Computed values

ordered PbSe0.8Te0.2 (C2/m), external pressure of 0.5 GPa by DFT-r2SCAN -> volume 30.2 Å³/atom
ThPb3 (Pm-3m) by r2SCAN+SOC -> volume 29.2 Å³/atom; vs lab value: volume = 28.68 Å³/atom (diffraction)